crystal, space group, case, method, remark, result, lab value
Sb4AsTe4Br, -, "Mg replacing Sb (site 4 of 4) in a sheet, doped with 12.5% magnesium", PBEsol, -, thickness t measured between outermost atomic centres 7.410 angstrom; average nearest-neighbor distance at the 6-coordinate dopant site 2.995 angstrom; relative change in area per atom -0.386 %, -
WTaCN, #8, -, MACE-MPA-0 (machine-learned potential), -, polycrystalline shear modulus in the Voigt-Reuss-Hill approximation 144.5 GPa; polycrystalline Young's modulus (Hill) 382.4 GPa; ω_max(Γ) of the simulation cell 562.3 cm⁻¹; TaWN2–TaWC2 mixing energy (Pmm2 endmembers as reference) 16.82 meV/atom, -
TiZrO4, #51, -, HSE06, -, computed band gap 3.57 eV, "TiZrO4 (alloy, Pbcn): band gap = 3.65 eV (diffuse reflectance at room temperature)"
SnGe3S4Se4, -, 2D sheet, revPBE, doubtful: it includes the strain energy of another functional's geometry, mixing energy relative to isostructural SnSSe and GeSSe sheets 15.41 meV/atom, -